Simulation summary

* Ca2PbY2O4(BO3)2 in P21/c: DFT (r2SCAN) density 5.17 g/cm³, energy above competing phases 13 meV/atom, cohesive energy 6.25 eV/atom
* Sc8(CN2)3N6 in P-31m, no. 162: HSEsol density 3.48 g/cm³, energy above competing phases 93 meV/atom
* Ag2MgCl4 in Fd-3m, (211) surface: r2SCAN+rVV10 surface energy 0.3 J/m²
* Y2Al2C3 in R-3m, no. 166, start: HSE06: G₀W₀@HSE06 least direct gap by G0W0 from HSE06 0.66 eV, excess of the least direct gap over the band gap by G0W0 from HSE06 0.30 eV
* Mg3Co2O6 in C2/m: r2SCAN+U magnetic moment 0.0 μB per atom
* BaMgIn in P4/nmm, no. 129: DFT (r2SCAN) magnetic moment 0.0 μB per atom
* CaAuGa in Pnma: DFT (r2SCAN) magnetic moment 0.0 μB per atom
* TiSiS in I4/mmm: DFT (r2SCAN) formation energy -1.0 eV per atom
* thiospinel CuIr2S4: r2SCAN+rVV10 shear modulus 51 GPa, Young's modulus 135 GPa
* KTe4 in P21/c, no. 14: DFT (r2SCAN) shear modulus 6 GPa, Young's modulus 17 GPa
* InTe3 in P-3m1, scheme: MBD-FI, parts: layers: HSE06 without dispersion (on r2SCAN+rVV10's structures) exfoliation energy in HSE06 without a dispersion term 0.4 meV/Å²
* B17N15 (0001) surface in R3m, no. 160: DFT (r2SCAN) surface energy 0.1 J/m²
* CaSiO3 in I4/mcm: DFT (r2SCAN) volume 9 Å³ per atom; vs experiment: CaSiO3 (P-1): volume = 13.23 Å³/atom (diffraction)
* BiCuBr4 (011) surface in P-1, no. 2: DFT (r2SCAN) surface energy 0.1 J/m²
* Nb3Cd (001) surface in P4/nmm, no. 129: the study of adsorption in HSE06+D4 (starting from r2SCAN's structures) adsorption energy of O by HSE06+D4 -0.15 eV
* TaIr7 in P-6m2, no. 187: DFT (r2SCAN) formation energy -0.3 eV per atom
* Pa3HfCu2Au6 in P6/mmm, no. 191: DFT (r2SCAN) volume 20 Å³ per atom
* RbLa4As2Te3 in R3m, no. 160: DFT (r2SCAN) formation energy -1.8 eV per atom
* CrNb2O3 in P4/mmm: DFT (r2SCAN) magnetic moment 0.0 μB per atom
* L12 Pt3Ag: DFT (r2SCAN) formation energy 0.0 eV per atom
* YHf2Au7 (001) surface in P4/mmm, no. 123: DFT (r2SCAN) surface energy 1.2 J/m²
* Zr2SiTeSe in P4/nmm, no. 129: DFT (r2SCAN) volume 22 Å³ per atom
* Ba3HgMn2(SO4)6 in P312, no. 149: r2SCAN+U volume 14 Å³ per atom
* Ge5S6 in F-43m, no. 216: hybrid DFT (HSE06) calculated least direct gap 2.48 eV, calculated band gap with spin-orbit coupling 2.45 eV, density 3.06 g/cm³, energy above competing phases 28 meV/atom
* wurtzite-stannite Cu2CdGeS4: DFT (r2SCAN) formation energy -0.5 eV per atom
* La4Ti3O12 (0001) surface in R-3, no. 148: DFT (r2SCAN) surface energy 0.9 J/m²
* ZrPd3 in P63/mmc, (20-21) surface: DFT (r2SCAN) surface energy 1.9 J/m²
* Zn4GaAl5S12 in P1, (010) surface: DFT (r2SCAN) surface energy 0.5 J/m²
* WGaB in Cmcm, no. 63: DFT (r2SCAN) volume 12 Å³ per atom
* DyOF in F-43m, no. 216: DFT (r2SCAN) formation energy -4.2 eV per atom
* Hf2AlGe (001) surface in Amm2, no. 38: DFT (PBEsol) surface energy 1.8 J/m²
* orthorhombic Bi2SiO5 in Cmc21, no. 36: DFT (r2SCAN) calculated least direct gap 3.31 eV